- κ-Co3AlC in Pm-3m: DFT (LDA) calculated E$_{g}$ 0.00 eV
- pyrite-type PtSb$_{2}$, ε$_{biax}$ = -1.5% in the (001) plane: DFT-r2SCAN calculated E$_{g}$ 0.00 eV [measured: unstrained PtSb2 (pyrite, Pa-3): band gap 0.11 eV]
- rhombohedral ZnGeN$_{2}$ in R-3m, rhombohedral, ε$_{biax}$ = -1% in the (10-10) plane: PBEsol on HSE06 bands+SOC direction-averaged μ$_{e}$ at 300 K 234.7 cm²/Vs, directionally averaged electron mobility in the plane of the applied strain at T = 300 K 215.4 cm²/Vs, electron mobility μ$_{e}$ normal to the strain plane at 300 K 273.2 cm²/Vs, μ$_{h}$ (300 K, directional average) 71.69 cm²/Vs, mean in-plane hole mobility at 300 K (plane of strain) 79.05 cm²/Vs, hole mobility μ$_{h}$ normal to the plane of strain at 300 K 56.97 cm²/Vs [measured: ZnGeN2 (phase not stated): electron mobility 17 cm²/(V s) (highest obtained, unintentionally n-type, defective film on sapphire)]
- zircon-type VGdO$_{4}$: SOGGA formation energy from the elements -3.03 eV atom⁻¹
- tetragonal ZnLi$_{2}$GeTe$_{4}$ in I-42m, tetragonal: DFT-HSE06 effective mass of electrons 0.25 mₑ
- AuAsTe4 in C2/m: DFT-r2SCAN distance from tellurium to the closest atom in its first coordination shell 2.827 Å, maximum distance from Te to its first-shell neighbors 3.289 Å
- LaNiZn4 in P-6m2: DFT-r2SCAN intrinsic resistivity at 300 K 35.0 uOhm cm
- TiAgCu in I4mm: WC V/N 14.7 Å3/atom
- weberite-type La3TaO7 in Cmcm, +1% uniaxial strain along [100]: DFT-PBEsol lowest ω$_{opt}$(Γ) (< 0 if imaginary) -30.54 1/cm, average electronic part of the relative permittivity 4.924, static refractive index n(0) averaged over directions 2.219
- tetragonal RuCaSi$_{2}$ in P4/mmm, tetragonal: SOGGA11 elastic stiffness c13 74.70 GPa, elastic stiffness c33 157.8 GPa, elastic stiffness c44 41.49 GPa, Poisson's ratio ν$_{H}$ in the Hill approximation 0.315, v$_{L}$ (polycrystal) 5.486 km s⁻¹, transverse sound velocity v$_{t}$ of the polycrystalline aggregate 2.851 km s⁻¹
- tetragonal PdTi$_{2}$Zr in P4/mmm, tetragonal: DFT-r2SCAN V/N 17.7 Å3/atom
- 3R-CuScO$_{2}$: DFT-HSE06 calculated E$_{g}$ 3.60 eV [measured: optical gap 3.88 eV (3-layer polytype, powder, UV-vis absorption spectra)]
- trigonal CoCa$_{2}$O$_{3}$ in P-3m1, trigonal: DFT-HSE06 magnetization M 0.50 Bohr magnetons per atom
- SrNb2Pt2 in I4/mmm: vdW-DF3-opt2 formation energy from the elements -0.33 eV atom⁻¹
- NaAg3ZrSe4 in P-43m: optB88-vdW hole eff. mass (directional harmonic avg.) 0.641 mₑ
- Hf3ZrCN3 in I4mm, on the lattice of Hf3TiCN3: DFT-r2SCAN intrinsic resistivity at 300 K 12.0 uOhm cm
- cubic VW in Fd-3m, cubic: DFT-PBEsol (remark: doubtful) mean Fermi velocity ⟨v$_{F}$⟩ 5.230 10⁵ m/s
- triclinic AuTiCl$_{6}$ in P-1, triclinic: MS0 magnetization M 0.12 Bohr magnetons per atom
- Li2TeBr4I2 in I4/m: MACE-MPA-0 (machine-learned potential) formation energy from the elements -0.91 eV atom⁻¹
- monoclinic InAl$_{3}$P$_{2}$Sb$_{2}$ in Cm, monoclinic: DFT-r2SCAN formation energy from the elements -0.39 eV atom⁻¹
- orthorhombic K$_{4}$IBrCl$_{2}$F$_{4}$ in Amm2, orthorhombic, ε$_{biax}$ = -1.5% in the (001) plane: DFT-r2SCAN V/N 23.8 Å3/atom
- monoclinic Al$_{2}$InTe$_{3}$ in C2/m, monoclinic: rVV10 lowest ω$_{opt}$(Γ) (< 0 if imaginary) 36.20 1/cm
- Nb2TaIr in P42/mmc: PET-MAD-S 1.6 (machine-learned potential) shear modulus (VRH average) 76.98 GPa, Young's modulus (Voigt–Reuss–Hill average) 202.1 GPa, elastic stiffness c11 313.0 GPa, elastic stiffness c12 122.5 GPa, elastic stiffness c13 111.9 GPa, elastic stiffness c33 297.9 GPa
- rhombohedral Zn$_{4}$CdSeTe$_{4}$ in R3m, rhombohedral: DFT (LDA) calculated E$_{g}$ 0.39 eV
- monoclinic RbCsH$_{4}$As$_{2}$ in Pm, monoclinic: optPBE-vdW V/N 26.9 Å3/atom
- monoclinic Ca$_{4}$H$_{6}$BrCl in C2/m, monoclinic: r2SCAN+D3(BJ) (remark: doubtful) effective mass of electrons 0.58 mₑ
- cubic AlKCs$_{2}$Cl$_{6}$ in Fm-3m, cubic: PET-OMAD-S (machine-learned potential) V/N 29.3 Å3/atom
- rhombohedral Pt$_{2}$PdAs$_{2}$ in R-3m, rhombohedral: DFT-PBEsol lowest ω$_{opt}$(Γ) (< 0 if imaginary) 50.11 1/cm
- ScBiO4 in P2/c: DFT-HSE06 calculated E$_{g}$ 2.58 eV
- PbSiC in P-3m1: DFT-HSE06 lowest ω$_{opt}$(Γ) (< 0 if imaginary) -27.93 1/cm
- ZnY2GeO6 in R-3: DFT-PBEsol calculated E$_{g}$ 3.68 eV
- orthorhombic MgP$_{2}$ in Pna2$_{1}$, orthorhombic: MS-PBEl formation energy from the elements -0.45 eV atom⁻¹